Formula  Space group  System  Functional  Remark  Result  observed
zircon-type LuVO4  I41/amd  at 6 GPa  HSE06  -  theoretical band gap 4.5 eV  LuVO4 (I41/amd) at ambient pressure: band gap = 3.8 eV (single crystal)
Ge3 Si11  R3m  -  MACE-MPA-0 (machine-learned potential)  -  E<sub>f</sub> 0.0 eV/atom  -
Ag4 Mg3 Ti1  P4/mmm  -  MACE-MPA-0 (machine-learned potential)  -  volume per atom 18 Å³ per atom  -
Au3 Hf2 Mg1  P4/mmm  -  r²SCAN  without LO-TO splitting  maximum zone-center phonon frequency (no LO-TO splitting) 229 cm⁻¹  -
epsilon-Cu<sub>3</sub>Sn  Pmmn  +4.5% shear deformation between [010] and [100]  PBEsol  -  electronic DOS in a window of about ±0.2 eV centered on the Fermi energy 0.266 states/eV per atom; E<sub>strained</sub> − E<sub>unstrained</sub> 5.516 meV/atom; τ 2.751 GPa  -
zinc-blende MgSe  F-43m  +2% biaxial strain in the (110) plane  PET-OMAD-S (machine-learned potential)  -  E<sub>strained</sub> − E<sub>unstrained</sub> 4.210 meV/atom; average in-plane normal stress (+ tensile, − compressive) 1.314 GPa  -
Cd1 O4 Zn3  R3m  ε<sub>biax</sub> = -2.4% in the (11-20) plane, all other strains zero  HSE06  -  theoretical band gap 1.7 eV  Cd1 O4 Zn3 (alloy, P63mc): band gap = 2.46 eV (film, near-band-edge luminescence)
C4 Cr1 Nb3  Pm-3m  -1% isotropic strain within the (001) plane  HSE06  without LO-TO splitting  maximum zone-center phonon frequency (no LO-TO splitting) 657 cm⁻¹  -